Mg3B5C (Amm2) (+1.2% biaxial strain in the (010) plane) was studied in PBE, where its lattice constant a equals 3.557 Å, its lattice constant b equals 2.998 Å, its lattice constant c equals 15.88 Å, its density equals 2.725 g/cm³, its mean distance to the nearest neighbour equals 1.972 Å and its shortest distance from B to its first shell of neighbours equals 1.672 Å.

Within PBE+U, Ba2VPtO6 (barium vanadium platinum oxide) (Fm-3m) is found to have a lattice constant a of 8.091 Å.

orthorhombic zinc silicon nitride was studied in PBEsol, where its lattice constant a equals 5.246 Å, its lattice constant b equals 6.243 Å, its lattice constant c equals 5.033 Å, its density equals 4.895 g/cm³, its mean distance to the nearest neighbour equals 1.818 Å and its shortest distance from Zn to its first shell of neighbours equals 2.019 Å. Experiment gives it a = 5.246, b = 6.28, c = 5.022 Å (powder XRD, on the paper's own axes).

Pb5Ge3O8 (Cm) was studied in rev-vdW-DF2, where its lattice constant a equals 4.991 Å, its lattice constant b equals 4.877 Å, its lattice constant c equals 23.32 Å, its density equals 8.085 g/cm³, its mean distance to the nearest neighbour equals 2.109 Å and its β of the conventional cell equals 90.95 °.

Within PBEsol, Ta2Nb3VN6 (tantalum niobium vanadium nitride) (P3m1) (+3% [1-100] uniaxial strain) is found to have a lattice constant a of 2.964 Å, a lattice constant c of 16.87 Å, a density of 10.23 g/cm³, a mean distance to the nearest neighbour of 2.183 Å, a shortest distance from N to its first shell of neighbours of 2.115 Å and a longest distance from N to its first shell of neighbours of 2.242 Å.

Within PBEsol, MgCdAsCl (P-6m2) is found to have a lattice constant a of 4.547 Å, a lattice constant c of 5.587 Å, a density of 4.101 g/cm³ and a mean distance to the nearest neighbour of 2.625 Å.

Within PBEsol, SbInNi2O6 (R3) (+1% biaxial strain in the (0001) plane) is found to have a lattice constant a of 5.256 Å, a lattice constant c of 13.82 Å, a density of 6.780 g/cm³, a mean distance to the nearest neighbour of 2.028 Å, a shortest distance from In to its first shell of neighbours of 2.120 Å and a longest distance from In to its first shell of neighbours of 2.276 Å. As measured, unstrained SbInNi2O6 (ordered corundum derivative (Ni3TeO6 type), R3) has a = 5.216, c = 14.014 Å (powder, hexagonal setting, quoted from earlier experiment).

cesium hexafluorogermanate (Cs2GeF6) (Fm-3m) was studied in PBEsol, where its lattice constant a equals 8.946 Å, its density equals 4.197 g/cm³ and its mean distance to the nearest neighbour equals 2.125 Å. As measured, it has a = 9.01 Å (K2PtCl6 type (J1_1)) and a density of 4.1 g/cm³ (I1_1).